Simulation summary

formula & space group & system & lab value & functional & remark & result \\
\hline
Mg7ZnO8 & Cmmm & -2.25% uniaxial strain along [100] & - & DFT (PBE) & doubtful & hole mass (harmonic mean over directions) 1.820 m_e \\
HfZrS2Se2 & P3m1 & - & - & DFT-LDA & doubtful: the gap is so narrow that the bands may be inverted & hole mass (harmonic mean over directions) 0.451 m_e \\
Ba2AgSb (barium silver antimonide) & Fm-3m & - & - & DFT (PBE) & doubtful: the gap is so narrow that the bands may be inverted & hole mass (harmonic mean over directions) 0.221 m_e \\
In5PAs4 & Cm & - & - & r²SCAN+D4 & doubtful: the gap is so narrow that the bands may be inverted & hole mass (harmonic mean over directions) 0.052 m_e \\
Hf2ZrTiO8 (hafnium zirconium titanium oxide) & Pmm2 & under 1.5 GPa pressure & - & r2SCAN meta-GGA & - & hole mass (harmonic mean over directions) 1.615 m_e \\
Lu2ZnS4 (lutetium zinc sulfide) & Fd-3m & - & - & LAK & - & hole mass (harmonic mean over directions) 0.531 m_e \\
ScBi2GaO6 & R3 & - & - & DFT (PBEsol) & doubtful & hole mass (harmonic mean over directions) 4.342 m_e \\
delta-GaSe & - & - & GaSe (P63mc): hole mass = 1.17 m_e (film, 3 layers, in the basal plane, room-temperature ARPES) & PBE+D3(BJ) & - & hole mass (harmonic mean over directions) 0.209 m_e \\
SrMgCl4 (strontium magnesium chloride) & Cmc2_1 & - & - & PBEsol+D3(BJ) & - & hole mass (harmonic mean over directions) 2.774 m_e \\
SnGeSi2O8 & P3 & under 8 GPa pressure & - & r²SCAN+D3(BJ) & doubtful & hole mass (harmonic mean over directions) 1.078 m_e \\
Pb2Ge2Se3Te & Pm & - & - & DFT-LDA & doubtful: the gap is so narrow that the bands may be inverted & hole mass (harmonic mean over directions) 0.263 m_e \\
RbLiTa2O6 (rubidium lithium tantalum oxide) & Fm-3m & - & - & DFT-LDA & doubtful & hole mass (harmonic mean over directions) 1.510 m_e \\
Sn4S7Se & R3m & - & - & DFT (PBE) & doubtful & hole mass (harmonic mean over directions) 0.995 m_e \\
Cs2SnBr3I3 & R3m & -2% biaxial strain in the (11-20) plane & - & DFT (PBEsol) & - & hole mass (harmonic mean over directions) 0.584 m_e; energy relative to the unstrained cell 2.357 meV/atom; mean in-plane stress, positive in tension -0.469 GPa \\
BaPbHf2O6 (barium lead hafnium oxide) & Pmm2 & - & - & DFT (PBEsol) & doubtful & hole mass (harmonic mean over directions) 1.545 m_e \\
Mo4S7Se & P3m1 & under 2 GPa pressure & - & GLLB-SC & - & hole mass (harmonic mean over directions) 0.841 m_e \\
Al2O3 (aluminum oxide) & R3m & uniaxial strain ε = -2.4% along [0001] & - & DFT (PBEsol) & - & hole mass (harmonic mean over directions) 0.779 m_e; energy relative to the unstrained cell 6.318 meV/atom; uniaxial stress, positive in tension -9.126 GPa \\
Hf2ZrS6 (hafnium zirconium sulfide) & C2/m & +1% (001) biaxial strain, out-of-plane dimension fixed & - & PBE+D3(BJ) & - & hole mass (harmonic mean over directions) 0.691 m_e; energy relative to the unstrained cell 2.096 meV/atom; mean in-plane stress, positive in tension 1.641 GPa \\
Ag2PdBr4 (silver palladium bromide) & P4/mmm & - & - & DFT (PBE) & doubtful & hole mass (harmonic mean over directions) 1.152 m_e \\
Mg2Zn3O5 & Imm2 & - & - & r2SCAN meta-GGA & - & hole mass (harmonic mean over directions) 1.241 m_e \\
Ga5P3As2 & R3m & - & - & DFT (PBE) & - & hole mass (harmonic mean over directions) 0.144 m_e \\
pyrargyrite (Ag3SbS3) & - & under 1.5 GPa pressure & - & DFT (PBEsol) & - & hole mass (harmonic mean over directions) 0.450 m_e \\
ThO2 (thorium oxide) & Fm-3m & under biaxial strain of -1% in the (001) plane & - & PBEsol+D3(BJ)-ATM & doubtful & hole mass (harmonic mean over directions) 1.153 m_e \\
Zn2As2O7 & C2/m & - & - & PBE+D3(BJ) & - & hole mass (harmonic mean over directions) 1.861 m_e \\
Pb2BiNbO6 (lead bismuth niobium oxide) & Amm2 & under biaxial strain of -3% in the (010) plane & - & RPBE & doubtful: it relaxed to a cell whose proportions differ from the given one's by over 8% & hole mass (harmonic mean over directions) 0.813 m_e; energy relative to the unstrained cell 7.909 meV/atom; mean in-plane stress, positive in tension -2.266 GPa \\
K2ZrWCl6 (potassium zirconium tungsten chloride) & P-3m1 & - & - & DFT (PBE) & - & hole mass (harmonic mean over directions) 0.288 m_e \\
HgPbSSe & P3m1 & - & - & TPSS & - & hole mass (harmonic mean over directions) 0.741 m_e \\
La2O2Se & P-3m1 & uniaxial strain ε = -2% along [0001] & - & optB88-vdW & - & hole mass (harmonic mean over directions) 0.969 m_e \\
W4S5Te3 & Pm & at 2 GPa & - & PBE+D3(BJ) & doubtful: the gap is so narrow that the bands may be inverted & hole mass (harmonic mean over directions) 1.175 m_e \\
Pb3ZrTi2O9 & Cmmm & at 8 GPa & - & DFT (PBEsol) & - & hole mass (harmonic mean over directions) 0.428 m_e \\
CdZn5S6 (cadmium zinc sulfide) & P3m1 & under biaxial strain of +1% in the (0001) plane & - & DFT (PBE) & - & hole mass (harmonic mean over directions) 0.557 m_e; energy relative to the unstrained cell 1.412 meV/atom; mean in-plane stress, positive in tension 1.250 GPa \\
GaBP2 & P-4m2 & - & - & RPBE+D3 & - & hole mass (harmonic mean over directions) 0.243 m_e \\